{"compound": "Fe3Pt", "space_group": "Immm, orthorhombic", "method": "r2SCAN", "formation energy [eV per atom]": -0.17}
{"compound": "Bi5Ga4O11", "space_group": "Pmc2_1, orthorhombic", "system": "wavelength: 555, thickness: 200", "method": "r2SCAN", "redness (a*)": 5, "b* (yellowness/blueness)": -7, "C*": 9, "flat-surface solar absorptance [%]": 72, "visible light transmittance of a film 200 nm thick [%]": 5, "hyperbolic window width ΔE [eV]": 0.32}
{"compound": "CaLu2Mg2Ti3O12", "space_group": "I4_1/acd, tetragonal", "method": "r2SCAN", "ρ [g cm⁻³]": 5.42, "energy relative to competing phases [meV atom⁻¹]": 18, "cohesive energy (E_coh) [eV per atom]": 6.55}
{"compound": "zinc blende MnSe", "space_group": "F-43m, cubic", "lab value": "volume 24.64 Å³/atom (diffraction)", "method": "r²SCAN+rVV10", "V/N [Å^3/atom]": 24.5}
{"compound": "LiHg2InS4", "space_group": "I-42m", "method": "HSE06", "formation energy [eV per atom]": -0.66}
{"compound": "NaSn2As2", "space_group": "R-3m, rhombohedral", "method": "r2SCAN", "RMS Fermi velocity vF,rms [10⁵ m/s]": 4.72, "unscreened plasma frequency along a [eV]": 2.98, "ωp,b [eV]": 2.98, "ωp (E ∥ c) [eV]": 1.94}
{"compound": "Rh3IrS6", "space_group": "P-1", "method": "HSE06", "calculated electronic band gap [eV]": 1.22}
{"compound": "Zn2HfTiN4", "space_group": "Pc, monoclinic", "method": "HSE06, on the structure from r²SCAN, of the electrons alone, at long wavelengths", "n_HSE06": 2.768, "birefringence Δn calculated with HSE06": 0.326}
{"compound": "TiVO3", "space_group": "R32, rhombohedral", "method": "r²SCAN+U", "ρ [g cm⁻³]": 4.70, "energy relative to competing phases [meV atom⁻¹]": 30}
{"compound": "HfZrCu", "space_group": "I4mm, tetragonal", "system": "spin-orbit: if heavy", "method": "Eliashberg theory (on r²SCAN's linear response, with PBEsol's spin-orbit correction)", "Tc (iso. Eliashberg, r2SCAN, incl. any SOC correction) [K]": 0.0, "Tc (anisotropic Eliashberg, r2SCAN, any SOC correction included) [K]": 0.0, "r2SCAN electron-phonon coupling constant λ including any spin-orbit correction": 0.34, "α²F-weighted log-average phonon energy from r2SCAN, including any correction for SOC [meV]": 11.8, "linear specific heat coefficient γel (r2SCAN, incl. any SOC correction) [mJ/(mol K²)]": 4.51, "electron–phonon coupling constant times mean square phonon energy [meV²]": 73}
{"compound": "SnGe2Te3", "space_group": "P3m1, trigonal", "system": "temperature: 900, bands: hse06, carriers: electrons, doping: 19", "method": "perturbation theory (r²SCAN)", "ε_inf specified in the AMSET settings": 39.0}
{"compound": "Ti4GeN3", "space_group": "P6_3/mmc, hexagonal", "method": "r²SCAN+rVV10", "formation energy [eV per atom]": -1.69}
{"compound": "Tl2CuCdScTe4", "space_group": "Cm, monoclinic", "method": "strained cells' stresses (r²SCAN)", "longitudinal elastic constant supplied to AMSET [GPa]": 49}
{"compound": "GaAlGeSiAs2", "space_group": "P63mc", "method": "r²SCAN+rVV10", "Young's modulus [GPa]": 126}
{"compound": "AlSiCN", "space_group": "P3m1, trigonal", "method": "HSE06", "calculated lowest direct bandgap [eV]": 4.97, "ρ [g cm⁻³]": 3.25}
{"compound": "Ba3Pd3Al2", "space_group": "P-62m, hexagonal", "method": "r2SCAN", "main component Vzz of the aluminum EFG tensor [10²¹ V/m²]": 3.42, "ηQ(Al)": 0.00, "²⁷Al QCC [MHz]": 12.11}
{"compound": "(210) KCuO2 surface", "space_group": "Pmmm, orthorhombic", "method": "r2SCAN", "surface energy γ [J/m²]": 0.34}
{"compound": "Sc2S3", "space_group": "C2/m, monoclinic", "method": "r2SCAN", "V/N [Å^3/atom]": 21.6}
{"compound": "(0001) BS surface", "space_group": "R3m, rhombohedral", "method": "r²SCAN+rVV10", "surface energy γ [J/m²]": 0.15}
{"compound": "Cu4Hf3O8", "space_group": "R-3m", "method": "r²SCAN+U", "net magnetization [μB/atom]": 0.00}
{"compound": "W3B2", "space_group": "C2/m, monoclinic", "method": "r2SCAN", "ρ [g cm⁻³]": 16.22, "cohesive energy (E_coh) [eV per atom]": 7.47, "DOS at EF [per eV per atom]": 0.377}
{"compound": "NaLiCa4Sb2O2", "space_group": "P-4m2, tetragonal", "method": "HSE06 with spin-orbit coupling where it matters, at 300 K", "hole density-of-states effective mass (HSE06) [m₀]": 0.55, "electron density-of-states effective mass (HSE06) [m₀]": 0.59}
{"compound": "CsNbO3", "space_group": "P-42_1c, tetragonal", "lab value": "CsNbO3 (P21/c): volume 18.67 Å³/atom (diffraction)", "method": "r2SCAN", "V/N [Å^3/atom]": 22.0}
{"compound": "ScAsTe3", "space_group": "Pnma, orthorhombic", "method": "HSE06", "calculated electronic band gap [eV]": 0.78}